| Formula | Space group | System | Method | Remark | Result | lab value |
|---|---|---|---|---|---|---|
| cubic silver niobate | - | - | DFT (PBEsol) | - | hole eff. mass (directional harmonic avg.) 1.562 m_0 | - |
| tetragonal AlTa | P4/mmm, no. 123 | on the lattice of VAl | r2SCAN meta-GGA | doubtful | Fermi velocity averaged over the Fermi surface 6.425 10⁵ m/s | - |
| YLuRu6C4 | P6/mmm | - | DFT (PBE) | - | D(E) averaged from about 0.4 eV below to about 0.4 eV above EF 0.466 states/eV per atom | - |
| beta-brass (ZnCu) | - | -3.6% biaxial strain in the (110) plane, other dimensions held | revTPSS | - | D(E) averaged from about 0.2 eV below to about 0.2 eV above EF 0.234 states/eV per atom; Fermi velocity averaged over the Fermi surface 13.17 10⁵ m/s | - |
| vacancy-ordered double perovskite cesium platinum iodide | - | +2.4% biaxial strain in the (111) plane, other dimensions held | DFT (PBEsol) | doubtful | hole eff. mass (directional harmonic avg.) 0.888 m_0 | - |
| YIn2GaN4 | I4/mmm | - | DFT (PBE) | - | lattice parameter a 4.790 Å; cell parameter along the c axis 8.934 Å; D_calc 7.199 g/cm^3; average nearest-neighbour interatomic distance 2.181 Å | - |
| NbMnB2 | Amm2 | spins ferromagnetic | DFT (PBE) | - | average volume per atom 10.0 A^3/atom | - |
| monoclinic WSr2O5 | C2/m, no. 12 | - | DFT (PBEsol) | doubtful | hole eff. mass (directional harmonic avg.) 3.208 m_0 | - |
| hexagonal Ga2SeS | P-6m2, no. 187 | P-6m2 order with 0% unlike pairs | PBE+D3(BJ) | - | relative energy vs. the P-6m2 ordering with 33% heteroatomic pairs 0.139 meV/atom | - |
| β-silicon nitride | - | started as P63 | PBE+D3(BJ) | - | formation energy -1.22 eV/atom | formation enthalpy = -828 kJ/mol (powder, 298.15 K, fluorine combustion calorimetry) |
| orthorhombic SnCu3 | Pmmn, no. 59 | at 3 GPa | DFT (PBE) | - | lattice parameter a 4.314 Å; unit-cell parameter b 5.449 Å; cell parameter along the c axis 4.851 Å; D_calc 9.009 g/cm^3; average nearest-neighbour interatomic distance 2.626 Å; shortest bond length from Sn to its first coordination sphere 2.720 Å | SnCu3 (Pmmn): a = 4.32, b = 5.49, c = 4.74 Å (diffraction, on the paper's own axes); SnCu3 (orthorhombic Cu3Ti type, Pmmn) at ambient pressure: density = 8.9 g/cm³ |
| tetragonal CrTaO4 (chromium tantalate) | I4_1md, no. 109 | spins ferromagnetic | PBE0 | - | calculated energy gap 4.51 eV | CrTaO4 (alloy, P42/mnm): band gap = 2.82 eV (UV-vis diffuse reflectance) |
| SnGe | Pmna | -0.5% biaxial strain in the (001) plane | r2SCAN meta-GGA | - | longest center-to-vertex distance in the Sn coordination polyhedron 2.815 Å; lattice strain perpendicular to the (001) planes 0.432 % | - |
| orthorhombic WRuO5 | Amm2, no. 38 | - | CHGNet 0.3.0 (machine-learned potential) | - | lowest zone-centre optic mode frequency (negative when imaginary) 69.95 cm-1 | - |
| monoclinic SnSiO4 | P2_1, no. 4 | +4.5% uniaxial strain along [010] | HSE06@PBE | - | calculated energy gap 4.29 eV | - |
| rhombohedral ScLuTe2 | R-3m, no. 166 | - | SevenNet-0 (machine-learned potential) | - | formation energy -1.17 eV/atom | - |
| Ba2HfZrP4 | P4mm | +1% biaxial strain in the (001) plane | DFT (PBEsol) | - | lattice parameter a 4.910 Å; cell parameter along the c axis 9.272 Å; D_calc 4.964 g/cm^3; average nearest-neighbour interatomic distance 2.623 Å; shortest bond length from Zr to its first coordination sphere 2.401 Å; longest center-to-vertex distance in the Zr coordination polyhedron 2.579 Å | - |
| rhombohedral In2B2P3As | R3m, no. 160 | - | r2SCAN meta-GGA | - | D_calc 4.636 g/cm^3; average nearest-neighbour interatomic distance 2.183 Å; lattice parameter a 3.702 Å; cell parameter along the c axis 37.95 Å; ⟨d⟩ from the B site to its 4 NNs 2.150 Å | - |
| cubic FeCl2 (ferrous chloride) | Fm-3m, no. 225 | - | DFT (PBE) | not the ground state | Fermi velocity averaged over the Fermi surface 0.437 10⁵ m/s; spin polarisation in the vicinity of the Fermi level -100 %; highest spin magnetic moment among all atomic sites 3.425 Bohr magnetons | FeCl2 (hexagonal, R-3m): ordered moment = 4.4 μB (for Fe, neutron diffraction) |
| Sb2SeTe2 | - | sheet, +1.5% uniaxial strain along a shortest lattice vector | r2SCAN meta-GGA | doubtful | valence band maximum below the vacuum level 5.12 eV | - |
| rhombohedral Ni2Co3Si10 | R-3m, no. 166 | -3% uniaxial strain along [1-100] | DFT-LDA | - | D(E) averaged from about 0.4 eV below to about 0.4 eV above EF 0.239 states/eV per atom | - |
| HfSnGe2O8 | I-4m2 | - | MACE-MPA-0 (machine-learned potential) | - | elastic stiffness c44 66.94 GPa; isotropic Poisson ratio (VRH) 0.327; longitudinal sound velocity vl (polycrystalline) 6.609 km/s; polycrystalline transverse sound velocity 3.349 km/s; θD from the mean sound velocity 490.0 K | - |
| trigonal ZnCd2S2Se | P3m1, no. 156 | - | PBE+D3(BJ) | - | calculated minimum vertical band gap 0.676 eV | - |
| Cs2AgCuO2 | C2/m | - | MACE-MPA-0 (machine-learned potential) | without LO-TO splitting | maximum zone-center phonon frequency (no LO-TO splitting) 572 cm-1 | - |
| tetragonal ZnCdTe2 | P-4m2, no. 115 | - | PET-MAD-S 1.6+D3(BJ) (machine-learned potential) | without LO-TO splitting | maximum zone-center phonon frequency (no LO-TO splitting) 176 cm-1 | - |
| WMo3S8 | P-6m2 | -1% biaxial strain in the (0001) plane | GFN1-xTB (tight binding) | doubtful: it relaxed to a cell whose proportions differ from the given one's by over 8% | calculated energy gap 0.88 eV | - |
| tetragonal CdSrSi3 | I4mm, no. 107 | - | DFT (PBE) | - | average volume per atom 21.6 A^3/atom | - |
| TaHf5CN5 | P3m1 | - | DFT (PBEsol) | - | formation energy -1.62 eV/atom | - |
| Ge2SSe3 | - | sheet | MS2 | doubtful | valence band maximum below the vacuum level 5.57 eV | - |
| tetragonal ScPO4 (scandium phosphate) | I-4, no. 82 | - | DFT-LDA | - | calculated minimum vertical band gap 5.155 eV | - |
| hexagonal AgCo | P-6m2, no. 187 | - | r2SCAN meta-GGA | - | D(E) averaged from about 0.2 eV below to about 0.2 eV above EF 0.503 states/eV per atom; Fermi velocity averaged over the Fermi surface 5.513 10⁵ m/s; spin polarisation in the vicinity of the Fermi level -48.44 %; highest spin magnetic moment among all atomic sites 2.062 Bohr magnetons | - |
| NaCl-type ytterbium monosulfide | - | - | DFT (PBE) | doubtful; without LO-TO splitting | maximum zone-center phonon frequency (no LO-TO splitting) 187 cm-1 | zone-centre TO phonon = 199 cm⁻¹ (IR) |